DFT results

Calculations on rhodochrosite (MnCO3) (space group R-3c) with optB88-vdW yield a spin moment per Mn atom of 4.17 μ_B. Experimentally, it has an ordered moment of 5 μB (calcite, for Mn).
Calculations on Ta2NiS5 (space group Cmcm) with DFT (r2SCAN) yield a cell volume per atom of 20.7 Å³ per atom.
Calculations on defect chalcopyrite CdIn2Te4 (space group I-4) with vdW-DF2 yield a calculated direct band gap of 0.44 eV. As measured, CdIn2Te4 (I-4) has a smallest direct gap of 1.25 eV.
Calculations on Rh2Si (space group Pnma) with r²SCAN-L yield a lattice constant a of 5.555 angstrom, a b-axis length of 3.939 angstrom and a unit-cell edge length c of 7.359 angstrom. In the lab, Rh2Si (Pnma) shows a = 5.41, b = 3.93, c = 7.38 Å (X-ray diffraction, on the paper's own axes).
Calculations on Sc2Co (space group I4/mcm) with rVV10 yield a spin moment per Sc atom of 0.00 μ_B and a spin moment per Co atom of 0.00 μ_B.
Calculations on cubic perovskite CsPbCl3 with rev-vdW-DF2 yield a bulk modulus of 24 GPa. In the lab, it shows a bulk modulus of 20.5 GPa (cubic perovskite, 323 K, adiabatic, from single-crystal constants, pulse ultrasonic elastic constants).
Calculations on SrMg3SiN4 (space group I4_1/a) with revPBE yield a lattice constant a of 11.696 angstrom and a unit-cell edge length c of 13.727 angstrom. Measurements on SrMg3SiN4 (I41/a) find a = 11.495, c = 13.512 Å (293 K, diffraction).
With PBE+D3, we obtain for chalcopyrite CuGaSe2 (space group I-42d) a cell volume per atom of 21.7 Å³ per atom. As measured, it has a volume of 21.76 Å³/atom (293 K, diffraction).
With HSE06+D3, we obtain for C54 TiSi2 (space group Fddd) a lattice constant a of 4.691 angstrom, a b-axis length of 8.057 angstrom and a unit-cell edge length c of 8.363 angstrom. Measurements on it find a = 4.8, b = 8.27, c = 8.55 Å (quoted from Rosenkranz and Frommeyer, on the paper's own axes).
With BEEF-vdW, we obtain for spodumene (LiAlSi2O6) a lattice constant a of 9.647 angstrom, a b-axis length of 8.465 angstrom, a unit-cell edge length c of 5.272 angstrom and a β of 110.81 deg. In experiments on LiAlSi2O6 (C2/c), a = 5.22, b = 8.395, c = 9.099 Å (monoclinic pyroxene (alpha-spodumene), single crystal, 294 K, I2/a setting, single-crystal X-ray diffraction, on the paper's own axes).
Calculations on BaAl4Se7 (space group Pc) with r²SCANh yield a ΔH_f of -1.34 eV atom⁻¹.
Calculations on Ca2InNbO6 (space group P21/c) with BLYP yield a lattice constant a of 5.609 angstrom, a b-axis length of 5.817 angstrom, a unit-cell edge length c of 9.845 angstrom and a β of 124.88 deg.
With DFT (r2SCAN), we obtain for TiN a ΔH_f of -1.94 eV atom⁻¹. As measured, TiN (Fm-3m) has a formation enthalpy of -80 kcal/mol (298 K).
With optB88-vdW, we obtain for rhombohedral Bi2Se3 (space group R-3m) an elastic stiffness constant C33 of 36.5 GPa, an elastic stiffness constant C44 of 20.6 GPa and an elastic stiffness constant C66 of 28.5 GPa.
Calculations on monoclinic NaSbS2 (space group C2/c) (on the r2SCAN structure) with HSE06 with spin-orbit coupling yield a calculated E_gap of 1.50 eV. When it is measured, the band gap is 1.73 eV (monoclinic, powder, 300 K, UV-Vis diffuse reflectance).
With DFT (r2SCAN), we obtain for Bi4O3(BO3)2 (space group P21/c) a high-frequency relative permittivity of 5.00.
Calculations on Li2WO3(TeO3) (space group P21/c) (on the r2SCAN structure) with G0W0@PBE yield a calculated direct band gap of 5.57 eV.
With vdW-DF2, we obtain for B2 YRh (space group Pm-3m) a spin moment per Rh atom of 0.00 μ_B.
Calculations on Cs3Cu2I5 (space group Pnma) with r²SCAN+rVV10, corrected for spin-orbit coupling yield a ΔH_f of -1.15 eV atom⁻¹.
Calculations on YAl2 (space group Fd-3m) with BEEF-vdW yield an elastic stiffness constant C33 of 179 GPa, an elastic stiffness constant C44 of 58.3 GPa and an elastic stiffness constant C66 of 58.3 GPa.
With rVV10, we obtain for Ti2InC MAX phase a bulk modulus of 127 GPa. Measurements on Ti2InC (P63/mmc) find a bulk modulus of 148 GPa (211 MAX phase, hexagonal, powder, 300 K, high-pressure synchrotron XRD in DAC).
Calculations on bixbyite Y2O3 with SCAN yield a ΔH_f of -3.91 eV atom⁻¹. In the lab, it shows a formation enthalpy of -1905.3 kJ/mol (298 K).
With B3LYP, we obtain for HgF (space group I4/mmm) a calculated direct band gap of 4.07 eV.
Calculations on spinel CdCr2Se4 with rVV10 yield a modulus of elasticity in shear (isotropic) of 23.8 GPa, a Young's modulus (isotropic average) of 63.8 GPa, an isotropic transverse contraction ratio of 0.342, an elastic stiffness constant C11 of 87.7 GPa, an elastic stiffness constant C12 of 56.9 GPa and an elastic stiffness constant C13 of 56.9 GPa.